trigonal CuAg3Au3In5 (P3m1) by r²SCAN (remark: doubtful: the k-mesh, or the interpolation on it, may be too coarse) -> lattice parameter along the a axis 5.709 Å, cell parameter along the c axis 9.215 Å
tetragonal YCrGa5 (P4/mmm), ferromagnetic order by PBEsol -> lattice parameter along the a axis 4.224 Å, cell parameter along the c axis 6.922 Å, D_calc 6.582 g cm⁻³, average nearest-neighbor distance 2.645 Å
cubic Sc2IrZn (Fm-3m) by PBEsol -> lattice parameter along the a axis 6.473 Å, D_calc 8.511 g cm⁻³, average nearest-neighbor distance 2.803 Å
rhombohedral KAg2PCl6 (R3) by HSE06 -> lattice parameter along the a axis 7.332 Å, cell parameter along the c axis 20.46 Å, D_calc 2.607 g cm⁻³, average nearest-neighbor distance 2.414 Å, smallest first-neighbour distance of silver 2.499 Å, longest center-to-vertex distance in the Ag coordination polyhedron 3.296 Å
GeHfO3 (Pm-3m), at 12 GPa by HSE06 -> lattice parameter along the a axis 3.997 Å, D_calc 7.779 g cm⁻³, average nearest-neighbor distance 2.164 Å, smallest first-neighbour distance of germanium 2.826 Å, longest center-to-vertex distance in the Ge coordination polyhedron 2.826 Å, (V − V_0)/V_0 -5.685 %
orthorhombic V4CoNi3Si4 (Pmm2) by r²SCAN -> lattice parameter along the a axis 3.804 Å, lattice constant b 3.809 Å, cell parameter along the c axis 11.08 Å, D_calc 5.702 g cm⁻³, average nearest-neighbor distance 2.311 Å, smallest first-neighbour distance of vanadium 2.289 Å
monoclinic HfZr2S3Se3 (Cm), (001) in-plane biaxial strain of +0.8% by r²SCAN+D3(BJ) -> lattice parameter along the a axis 19.43 Å, lattice constant b 3.745 Å, cell parameter along the c axis 5.995 Å, D_calc 5.282 g cm⁻³, average nearest-neighbor distance 2.594 Å, smallest first-neighbour distance of zirconium 2.565 Å
AgBiF4 (Pmn21) by PBEsol -> lattice parameter along the a axis 3.682 Å, lattice constant b 6.416 Å, cell parameter along the c axis 7.195 Å, D_calc 7.675 g cm⁻³, average nearest-neighbor distance 2.347 Å
monoclinic Sn3Sb2Se3Te3 (C2/m) by r²SCAN -> lattice parameter along the a axis 13.68 Å, lattice constant b 6.037 Å, cell parameter along the c axis 8.486 Å, D_calc 6.125 g cm⁻³, average nearest-neighbor distance 2.945 Å, lattice parameter β (conventional cell) 109.3 degrees
Fe4Pt6CoNi (P4/mmm), at 6 GPa by PBEsol -> lattice parameter along the a axis 2.658 Å, cell parameter along the c axis 43.89 Å, D_calc 16.18 g cm⁻³, average nearest-neighbor distance 2.617 Å, smallest first-neighbour distance of nickel 2.605 Å, longest center-to-vertex distance in the Ni coordination polyhedron 2.658 Å
hexagonal ordered TiP0.5Sb0.5 (P6_3/mmc) by r²SCAN -> lattice parameter along the a axis 3.642 Å, cell parameter along the c axis 12.56 Å, D_calc 5.720 g cm⁻³, average nearest-neighbor distance 2.545 Å, smallest first-neighbour distance of antimony 2.817 Å, longest center-to-vertex distance in the Sb coordination polyhedron 2.817 Å
trigonal Ga6NP4As (P3m1), at a pressure of 2.5 GPa by r²SCAN -> lattice parameter along the a axis 3.742 Å, cell parameter along the c axis 18.45 Å, D_calc 4.684 g cm⁻³, average nearest-neighbor distance 2.248 Å, smallest first-neighbour distance of gallium 1.952 Å, longest center-to-vertex distance in the Ga coordination polyhedron 2.425 Å
rhombohedral MgGd3O (R-3m) by PBEsol -> lattice parameter along the a axis 6.802 Å, cell parameter along the c axis 8.366 Å, D_calc 7.610 g cm⁻³, average nearest-neighbor distance 2.607 Å
tetragonal CuAuAl2Se4 (I-4), at a pressure of 1 GPa by HSE06 -> lattice parameter along the a axis 5.728 Å, cell parameter along the c axis 11.07 Å, D_calc 5.764 g cm⁻³, average nearest-neighbor distance 2.422 Å, smallest first-neighbour distance of gold 2.592 Å, longest center-to-vertex distance in the Au coordination polyhedron 2.592 Å
orthorhombic Ru2CoNiSi4 (Cmmm), (010) in-plane biaxial strain of +0.5% by r²SCAN -> lattice parameter along the a axis 5.758 Å, lattice constant b 8.028 Å, cell parameter along the c axis 4.061 Å, D_calc 7.644 g cm⁻³, average nearest-neighbor distance 2.459 Å, smallest first-neighbour distance of nickel 2.470 Å
orthorhombic HfSe3 (Cmcm), (010) in-plane biaxial strain of -1% by HSE06+D3 -> lattice parameter along the a axis 5.311 Å, lattice constant b 19.41 Å, cell parameter along the c axis 3.674 Å, D_calc 7.286 g cm⁻³, average nearest-neighbor distance 2.519 Å, smallest first-neighbour distance of hafnium 2.692 Å
CaInNiO4 (P212121) by PBE+U -> lattice parameter along the a axis 5.886 Å, lattice constant b 6.576 Å, cell parameter along the c axis 9.842 Å
rhombohedral Ru2Co3Si10 (R-3m), at a pressure of 5 GPa by r²SCAN -> lattice parameter along the a axis 3.729 Å, cell parameter along the c axis 48.94 Å, D_calc 5.576 g cm⁻³, average nearest-neighbor distance 2.307 Å, smallest first-neighbour distance of cobalt 2.228 Å, longest center-to-vertex distance in the Co coordination polyhedron 2.300 Å
orthorhombic Mn2FeCo4Ni5 (Pmm2), (001) in-plane biaxial strain of +1.5% by PBEsol -> lattice parameter along the a axis 3.539 Å, lattice constant b 3.565 Å, cell parameter along the c axis 10.16 Å, D_calc 9.002 g cm⁻³, average nearest-neighbor distance 2.438 Å, smallest first-neighbour distance of nickel 2.435 Å
monoclinic ordered Ba1.5Sr1.25Ca0.25Mg (C2/m), (010) in-plane biaxial strain of +2% by r²SCAN -> lattice parameter along the a axis 8.666 Å, lattice constant b 21.48 Å, cell parameter along the c axis 8.666 Å, D_calc 2.881 g cm⁻³, average nearest-neighbor distance 3.838 Å, smallest first-neighbour distance of magnesium 3.653 Å
orthorhombic Li3NbS2Se2 (Cmm2) by HSE06 -> lattice parameter along the a axis 8.501 Å, lattice constant b 8.985 Å, cell parameter along the c axis 6.179 Å, D_calc 2.363 g cm⁻³, average nearest-neighbor distance 2.387 Å, smallest first-neighbour distance of niobium 2.258 Å
triclinic C10H18Br2N4S2Sn (P-1), uniaxially strained by +1.2% along [010] by r²SCAN+D3(BJ) (remark: doubtful: the cells may differ in a second way, such as a distortion that only some of them made, so their differences needn't come from the stated change) -> lattice parameter along the a axis 6.903 Å, cell parameter along the c axis 8.645 Å, D_calc 2.147 g cm⁻³, smallest first-neighbour distance of bromine 2.356 Å, longest center-to-vertex distance in the Br coordination polyhedron 2.356 Å, average lateral strain -0.383 %; vs lab value: C10H18Br2N4S2Sn (P-1): a = 8.641, b = 7.236, c = 7.337 Å (293 K, X-ray diffraction, on the paper's own axes)
monoclinic ordered Sn0.5Ge0.5Pb2 (Cm) by r²SCAN -> lattice parameter along the a axis 15.69 Å, lattice constant b 4.700 Å, cell parameter along the c axis 6.726 Å, D_calc 7.563 g cm⁻³, average nearest-neighbor distance 2.786 Å, lattice parameter β (conventional cell) 115.4 degrees
triclinic C10H5FN2 (P-1), at a pressure of 1.5 GPa by r²SCAN+D3(BJ) -> lattice parameter along the a axis 6.590 Å, D_calc 1.592 g cm⁻³, average nearest-neighbor distance 1.160 Å, smallest first-neighbour distance of carbon 1.078 Å, longest center-to-vertex distance in the C coordination polyhedron 1.429 Å, (V − V_0)/V_0 -9.025 %; vs lab value: C10H5FN2 (P-1): a = 6.954, b = 7.366, c = 9.149 Å (single crystal, 293 K, single-crystal X-ray diffraction, on the paper's own axes)
trigonal Fe2Sn (P-3m1), NSP calculation by PBEsol -> lattice parameter along the a axis 4.171 Å, cell parameter along the c axis 5.201 Å, D_calc 9.765 g cm⁻³, average nearest-neighbor distance 2.510 Å
monoclinic In5GaNAs5 (Cm), at a pressure of 6 GPa by r²SCAN -> lattice parameter along the a axis 20.83 Å, lattice constant b 4.023 Å, cell parameter along the c axis 7.041 Å, D_calc 6.173 g cm⁻³, average nearest-neighbor distance 2.369 Å, smallest first-neighbour distance of indium 2.187 Å
MoSiGe (P3212) by r²SCAN -> lattice parameter along the a axis 4.695 Å, cell parameter along the c axis 6.679 Å, D_calc 7.684 g cm⁻³, average nearest-neighbor distance 2.602 Å, smallest first-neighbour distance of germanium 2.601 Å, longest center-to-vertex distance in the Ge coordination polyhedron 2.748 Å
SnTaMoS6 (P3m1), at 1.5 GPa by r²SCAN+rVV10 -> lattice parameter along the a axis 3.420 Å, cell parameter along the c axis 17.23 Å, D_calc 5.593 g cm⁻³, average nearest-neighbor distance 2.476 Å, smallest first-neighbour distance of sulfur 2.445 Å, longest center-to-vertex distance in the S coordination polyhedron 2.508 Å
hexagonal CaLaPt2Ni6B2 (P6/mmm), (0001) in-plane biaxial strain of +2% by r²SCAN -> lattice parameter along the a axis 5.259 Å, cell parameter along the c axis 6.941 Å, D_calc 9.417 g cm⁻³, average nearest-neighbor distance 2.277 Å, smallest first-neighbour distance of lanthanum 3.036 Å, longest center-to-vertex distance in the La coordination polyhedron 3.036 Å
GdMoO4 (I41/amd) by PBEsol -> lattice parameter along the a axis 7.279 Å, cell parameter along the c axis 6.600 Å, D_calc 6.025 g cm⁻³, average nearest-neighbor distance 1.901 Å
tetragonal Co3B2 (P4/mbm), at a pressure of 6 GPa by PBEsol -> lattice parameter along the a axis 5.115 Å, cell parameter along the c axis 3.022 Å, D_calc 8.332 g cm⁻³, average nearest-neighbor distance 1.976 Å, average distance from the Co site to the atoms in its nearest-neighbour shell 2.108 Å
trigonal Cr2TiW2N5 (P3m1) by PBEsol -> lattice parameter along the a axis 2.797 Å, cell parameter along the c axis 13.49 Å, D_calc 10.71 g cm⁻³, average nearest-neighbor distance 2.085 Å, smallest first-neighbour distance of titanium 2.126 Å, longest center-to-vertex distance in the Ti coordination polyhedron 2.165 Å